Calculated properties

1. ReSTe (R3m): optB88-vdW volume 21 Å³/atom [measured: ReSTe (F-43m): volume 21.19 Å³/atom (diffraction)]
2. AlBNP (P3m1): DFT (PBEsol) volume 11 Å³/atom